First-principles data

1. KLaAlF7 (P21/c), no spin: r2SCANh computed least direct gap 8.88 eV, density 4.09 g/cm³
2. osarsite (OsAsS): r²SCAN net moment 0.0 μB/atom
3. AlOCl (Pmmn, no. 59): PBE volume 17 Å³/atom; vs measured: volume = 16.71 Å³/atom (diffraction)
4. Li2CaGeO4 (I-42m): r²SCAN bulk modulus 93 GPa